Q: What does PET-OMAD-S (machine-learned potential) give for zincblende InP (F-43m) (remark: without LO-TO splitting)?
A: The highest optical phonon frequency at Γ is 295 cm-1.
Measurements on it find a highest zone-centre phonon of 306.9 cm⁻¹ (zinc blende (B3), confocal micro-Raman).